Computed values

Crystal; Space group; System; Method; Remark; Result; observed
zincblende CdSe; -; -; PBE+D3(BJ); -; "shear modulus (Hill average) 13.78 GPa; Young's modulus (Hill average) 37.81 GPa; elastic constant C11 59.34 GPa; elastic constant C12 43.96 GPa; elastic constant C44 20.37 GPa"; "CdSe (F-43m): Young's modulus 53 GPa (film, on GaSb (211)B substrate, nanoindentation); CdSe (P63mc): shear modulus 15.3 GPa"
zincblende AlP; -; -; optB88-vdW; -; "shear modulus (Hill average) 50.46 GPa; Young's modulus (Hill average) 125.7 GPa; elastic constant C11 128.5 GPa; elastic constant C12 59.29 GPa; elastic constant C44 64.97 GPa"; -
Lu4PO4Cl; C2/m; -; SevenNet-0 (machine-learned potential); -; "shear modulus (Hill average) 36.10 GPa; Young's modulus (Hill average) 92.11 GPa"; -
LaBiAl2O6; P-3m1; -; SevenNet-0 (machine-learned potential); -; "shear modulus (Hill average) 27.17 GPa; Young's modulus (Hill average) 77.04 GPa; elastic constant C11 155.8 GPa; elastic constant C12 151.2 GPa; elastic constant C13 142.6 GPa; elastic constant C33 249.0 GPa"; -
L12 PtFe3; -; -; PET-OMat-S (machine-learned potential); -; "shear modulus (Hill average) 38.77 GPa; Young's modulus (Hill average) 106.0 GPa; elastic constant C11 154.7 GPa; elastic constant C12 122.5 GPa; elastic constant C44 68.85 GPa; Poisson's ratio (Hill average) 0.367"; -
In2Al4PAs5; Cm; -; MACE-MPA-0 (machine-learned potential); -; "shear modulus (Hill average) 30.16 GPa; Young's modulus (Hill average) 79.19 GPa; Poisson's ratio (Hill average) 0.313; Vickers hardness (empirical estimate) 4.554 GPa; longitudinal speed of sound in a polycrystal 5.170 km/s; transverse speed of sound in a polycrystal 2.698 km/s"; -
Ti2AlN; P63/mmc; -; PET-OMat-S (machine-learned potential); -; "shear modulus (Hill average) 107.9 GPa; Young's modulus (Hill average) 259.2 GPa; elastic constant C11 272.2 GPa; elastic constant C12 63.54 GPa; elastic constant C13 86.59 GPa; elastic constant C33 287.0 GPa"; shear modulus 124 GPa (MAX phase, hexagonal), Young's modulus 286 GPa (MAX phase, hexagonal)
In3GaS4; P3m1; constrained to the In3GaSe4 lattice; PET-OMat-S+D3(BJ) (machine-learned potential); -; "shear modulus (Hill average) 8.00 GPa; Young's modulus (Hill average) 17.54 GPa; elastic constant C11 58.81 GPa; elastic constant C12 9.40 GPa; elastic constant C13 -2.32 GPa; elastic constant C33 0.48 GPa"; -
Ba2LaSbO6; Fm-3m; -; MACE-MPA-0+D3(BJ) (machine-learned potential); -; "shear modulus (Hill average) 55.01 GPa; Young's modulus (Hill average) 143.5 GPa; elastic constant C11 240.1 GPa; elastic constant C12 63.06 GPa; elastic constant C44 39.61 GPa; Poisson's ratio (Hill average) 0.304"; -
ZnTa2O6; P42/mnm; -; PET-OMat-S (machine-learned potential); -; "shear modulus (Hill average) 80.31 GPa; Young's modulus (Hill average) 210.1 GPa; elastic constant C11 240.3 GPa; elastic constant C12 144.6 GPa; elastic constant C13 135.9 GPa; elastic constant C33 344.0 GPa"; -
TiNiSi; F-43m; -; r2SCAN; -; "shear modulus (Hill average) 105.0 GPa; Young's modulus (Hill average) 261.4 GPa; elastic constant C11 295.1 GPa; elastic constant C12 108.6 GPa; elastic constant C44 113.6 GPa"; -
WGeSi; Fdd2; -; MACE-MPA-0 (machine-learned potential); -; "shear modulus (Hill average) 123.7 GPa; Young's modulus (Hill average) 320.2 GPa; Poisson's ratio (Hill average) 0.294; longitudinal speed of sound in a polycrystal 6.183 km/s; transverse speed of sound in a polycrystal 3.340 km/s; elastic Debye temperature 458.3 K"; -
Fe3MnPt3Ni; P2/m; -; MACE-MPA-0 (machine-learned potential); -; "shear modulus (Hill average) 82.57 GPa; Young's modulus (Hill average) 217.9 GPa; Poisson's ratio (Hill average) 0.320; longitudinal speed of sound in a polycrystal 4.869 km/s; transverse speed of sound in a polycrystal 2.507 km/s; elastic Debye temperature 349.4 K"; -
Hg2SeTe; P3m1; on the lattice of Cd2SeTe; Stillinger-Weber (force field); -; "shear modulus (Hill average) 16.02 GPa; Young's modulus (Hill average) 43.13 GPa; elastic constant C11 68.97 GPa; elastic constant C12 37.24 GPa; elastic constant C13 33.80 GPa; elastic constant C33 73.36 GPa"; -
cubic TiS2; -; -; r2SCAN; -; "shear modulus (Hill average) 34.02 GPa; Young's modulus (Hill average) 84.25 GPa; elastic constant C11 86.91 GPa; elastic constant C12 37.04 GPa; elastic constant C44 41.89 GPa; Poisson's ratio (Hill average) 0.238"; -
rocksalt ScN; -; -; PBE; -; "shear modulus (Hill average) 156.7 GPa; Young's modulus (Hill average) 372.7 GPa; elastic constant C11 389.4 GPa; elastic constant C12 104.9 GPa; elastic constant C44 167.2 GPa; Poisson's ratio (Hill average) 0.189"; -
WMoS2Te2; P-6m2; -; r2SCAN+rVV10; doubtful; "shear modulus (Hill average) 36.89 GPa; Young's modulus (Hill average) 88.81 GPa; elastic constant C11 189.3 GPa; elastic constant C12 42.68 GPa; elastic constant C13 10.81 GPa; elastic constant C33 47.86 GPa"; -
Cu3AsS3; R3c; -; PET-MAD-S 1.6 (machine-learned potential); -; "shear modulus (Hill average) 19.97 GPa; Young's modulus (Hill average) 52.40 GPa; elastic constant C11 85.04 GPa; elastic constant C12 36.34 GPa; elastic constant C13 33.49 GPa; elastic constant C33 53.73 GPa"; -
PbSiC2; R3m; constrained to the SnSiC2 lattice; PBE; -; "shear modulus (Hill average) 96.47 GPa; Young's modulus (Hill average) 246.2 GPa; elastic constant C11 325.1 GPa; elastic constant C12 107.6 GPa; elastic constant C13 96.33 GPa"; -
SrCl2; Pnnm; -; PET-OMAD-S (machine-learned potential); -; "shear modulus (Hill average) 9.43 GPa; Young's modulus (Hill average) 25.56 GPa; Poisson's ratio (Hill average) 0.355; longitudinal speed of sound in a polycrystal 3.941 km/s; transverse speed of sound in a polycrystal 1.869 km/s; elastic Debye temperature 196.2 K"; SrCl2 (fluorite, Fm-3m): shear modulus 14.69 GPa (300 K, Hill average from single-crystal constants, resonance), Poisson's ratio 0.313 (single crystal, 300 K, isotropic Hill average from single-crystal elastic constants, ultrasonic pulse), longitudinal speed of sound 4.152 km/s (300 K, isotropic Hill average from single-crystal constants, pulse ultrasonic elastic constants), transverse speed of sound 2.178 km/s (300 K, Hill average from single-crystal constants, resonance), Debye temperature 224 K (calorimetric, from low-temperature specific heat)
Mg2ZnCl6; C2/m; -; PET-OMAD-S+D3(BJ) (machine-learned potential); -; "shear modulus (Hill average) 13.89 GPa; Young's modulus (Hill average) 35.41 GPa; Poisson's ratio (Hill average) 0.274"; -
CuCoAl2; Fm-3m; -; PET-OMat-S (machine-learned potential); -; "shear modulus (Hill average) 60.97 GPa; Young's modulus (Hill average) 160.4 GPa; elastic constant C11 179.7 GPa; elastic constant C12 127.6 GPa; elastic constant C44 106.6 GPa; Poisson's ratio (Hill average) 0.316"; -
PbSi4C5; I-4m2; -; PET-OMat-S (machine-learned potential); -; "shear modulus (Hill average) 142.7 GPa; Young's modulus (Hill average) 337.4 GPa; elastic constant C11 403.6 GPa; elastic constant C12 22.94 GPa; elastic constant C13 105.8 GPa; elastic constant C33 314.0 GPa"; -
vacancy-ordered double perovskite Rb2SnCl6; -; -; BLYP; -; "shear modulus (Hill average) 4.64 GPa; Young's modulus (Hill average) 12.04 GPa; elastic constant C11 14.75 GPa; elastic constant C12 7.41 GPa; elastic constant C44 5.43 GPa"; -
CdAgCu; Imma; -; PET-MAD-S 1.6 (machine-learned potential); -; "shear modulus (Hill average) 28.85 GPa; Young's modulus (Hill average) 78.08 GPa"; -
In2Cu; Fm-3m; -; PET-OMat-S (machine-learned potential); -; "shear modulus (Hill average) 21.99 GPa; Young's modulus (Hill average) 58.26 GPa; elastic constant C11 84.79 GPa; elastic constant C12 40.75 GPa; elastic constant C44 21.97 GPa; Poisson's ratio (Hill average) 0.325"; -
CoRuNi2; C2/m; -; PET-OMat-S (machine-learned potential); -; "shear modulus (Hill average) 101.6 GPa; Young's modulus (Hill average) 260.7 GPa; Poisson's ratio (Hill average) 0.283; longitudinal speed of sound in a polycrystal 5.821 km/s; transverse speed of sound in a polycrystal 3.203 km/s; elastic Debye temperature 469.1 K"; -
Pt4GeSi; Pmc21; -; SevenNet-l3i5 (machine-learned potential); -; "shear modulus (Hill average) 15.72 GPa; Young's modulus (Hill average) 45.70 GPa; Poisson's ratio (Hill average) 0.454; longitudinal speed of sound in a polycrystal 3.440 km/s; transverse speed of sound in a polycrystal 1.000 km/s; elastic Debye temperature 136.1 K"; -
InAuNiSn; P3m1; -; PET-OMat-S (machine-learned potential); -; "shear modulus (Hill average) 28.82 GPa; Young's modulus (Hill average) 77.74 GPa; elastic constant C11 111.5 GPa; elastic constant C12 75.03 GPa; elastic constant C13 58.73 GPa; elastic constant C33 168.6 GPa"; -
rock-salt ZrN; Fm-3m; -; PET-OMat-S (machine-learned potential); -; "shear modulus (Hill average) 129.1 GPa; Young's modulus (Hill average) 328.1 GPa; elastic constant C11 485.1 GPa; elastic constant C12 115.6 GPa; elastic constant C44 101.2 GPa"; shear modulus 157 GPa (cubic rocksalt), Young's modulus 510 GPa (fcc), C11 471 GPa (rock salt), C12 88 GPa (rock salt), C44 138 GPa (295 K, neutron scattering)
Fe3PtNi8; Pmmm; -; MACE-MPA-0 (machine-learned potential); -; "shear modulus (Hill average) 102.4 GPa; Young's modulus (Hill average) 265.0 GPa; Poisson's ratio (Hill average) 0.294; longitudinal speed of sound in a polycrystal 5.959 km/s; transverse speed of sound in a polycrystal 3.217 km/s; elastic Debye temperature 471.7 K"; -
SnSi2Ge3; P3m1; -; GFN1-xTB (tight binding); -; "shear modulus (Hill average) 31.59 GPa; Young's modulus (Hill average) 82.26 GPa; elastic constant C11 114.8 GPa; elastic constant C12 47.30 GPa; elastic constant C13 42.38 GPa; elastic constant C33 130.6 GPa"; -